First-principles data

DFT-r2SCAN gives Ca2Sc3GaTe8 (calcium scandium gallium telluride) (Pm) (remark: doubtful) a mean clamped-ion dielectric constant of 8.398 and a static refractive index n(0) averaged over directions of 2.898.
DFT-r2SCAN predicts that Cs3BO3 (P63/m) has a mean clamped-ion dielectric constant of 2.403 and a static refractive index n(0) averaged over directions of 1.550.
EV93 gives CsAlSe2 (Ama2) a mean clamped-ion dielectric constant of 3.357 and a static refractive index n(0) averaged over directions of 1.832.
DFT-r2SCAN predicts that Rb4HFBr2 (P2/m) has a mean clamped-ion dielectric constant of 2.432 and a static refractive index n(0) averaged over directions of 1.559.
DFT-r2SCAN gives MgZnI2 (magnesium zinc iodide) (P63/mmc) a mean clamped-ion dielectric constant of 3.659, a static refractive index n(0) averaged over directions of 1.913 and a birefringence Δn (ne − no) of -0.205.
DFT-r2SCAN predicts that trigonal AgC2N3 ([0001]–[11-20] shear strain: +4.5%) has a mean clamped-ion dielectric constant of 3.619 and a static refractive index n(0) averaged over directions of 1.902.
DFT-r2SCAN gives FrCuO2 (francium copper oxide) (Cmcm) a mean clamped-ion dielectric constant of 3.763 and a static refractive index n(0) averaged over directions of 1.940.
DFT-PBEsol predicts that NaH2I (Pmmn) has a mean clamped-ion dielectric constant of 2.590 and a static refractive index n(0) averaged over directions of 1.609.
EV93 gives HfZrSn2O8 (hafnium zirconium tin oxide) (Immm) a mean clamped-ion dielectric constant of 4.333 and a static refractive index n(0) averaged over directions of 2.082.
DFT-r2SCAN predicts that Cs2GeF2Cl4 (I4/mmm) ((001)-plane biaxial strain: +2%) has a mean clamped-ion dielectric constant of 2.404, a static refractive index n(0) averaged over directions of 1.550 and a birefringence Δn (ne − no) of -0.058.
r²SCAN+D3(BJ)-ATM gives BaZrO3 (barium zirconium oxide) (I4/mcm) a mean clamped-ion dielectric constant of 4.484, a static refractive index n(0) averaged over directions of 2.118 and a birefringence Δn (ne − no) of 0.002. When BaZrO3 (Pm-3m) is measured, the electronic permittivity is 4.
DFT-PBEsol predicts that Cs2ZrBr5Cl (Cm) has a mean clamped-ion dielectric constant of 3.619 and a static refractive index n(0) averaged over directions of 1.902.
DFT-r2SCAN gives Ca2Y2AgAuTe6 (Amm2) (+2% biaxial strain in the (001) plane) (remark: doubtful) a mean clamped-ion dielectric constant of 8.793 and a static refractive index n(0) averaged over directions of 2.965.
DFT-r2SCAN predicts that BaHN (Cmcm) has a mean clamped-ion dielectric constant of 4.279 and a static refractive index n(0) averaged over directions of 2.068.
DFT-PBEsol gives Mg3CdO4 (magnesium cadmium oxide) (P3m1) (remark: doubtful) a mean clamped-ion dielectric constant of 3.766 and a static refractive index n(0) averaged over directions of 1.940.
DFT-PBEsol gives KAsTe2 (R3m) (remark: doubtful) a mean clamped-ion dielectric constant of 16.48 and a static refractive index n(0) averaged over directions of 4.059.
PBEsol+D3(BJ) predicts that 2H-CuAlO2 ((11-20)-plane biaxial strain: -2.4%) has a mean clamped-ion dielectric constant of 5.688 and a static refractive index n(0) averaged over directions of 2.385. Measurements on unstrained CuAlO2 (R-3m) find an electronic permittivity of 5.1 (single crystal, in the basal plane, fit to refractive-index dispersion from interference fringes).
DFT-PBEsol predicts that Rb3NaLiI5 (Imm2) has a mean clamped-ion dielectric constant of 3.328 and a static refractive index n(0) averaged over directions of 1.824.
DFT-PBEsol predicts that CN (Pnnm) has a mean clamped-ion dielectric constant of 5.290 and a static refractive index n(0) averaged over directions of 2.300. Experiment gives CN (Pbca) a refractive index of 1.462 (film, at 670 nm, 100 K, two-laser interferometry).
DFT-r2SCAN predicts that KHBr2 (C2/c) has a mean clamped-ion dielectric constant of 2.519 and a static refractive index n(0) averaged over directions of 1.587.
DFT-PBEsol predicts that BaCdOPo (P63mc) ((10-10)-plane biaxial strain: +1.5%) (remark: doubtful) has a mean clamped-ion dielectric constant of 7.793 and a static refractive index n(0) averaged over directions of 2.792.
DFT-PBEsol predicts that NaAlS2 (sodium aluminum sulfide) (R-3m) (remark: doubtful) has a mean clamped-ion dielectric constant of 5.697 and a static refractive index n(0) averaged over directions of 2.387.
DFT-PBEsol predicts that Cs2NaInBr3Cl3 (Fmm2) has a mean clamped-ion dielectric constant of 3.196 and a static refractive index n(0) averaged over directions of 1.788.
AK13 gives NaLiTe (F-43m) a mean clamped-ion dielectric constant of 3.536, a static refractive index n(0) averaged over directions of 1.880 and a birefringence Δn (ne − no) of 0.000.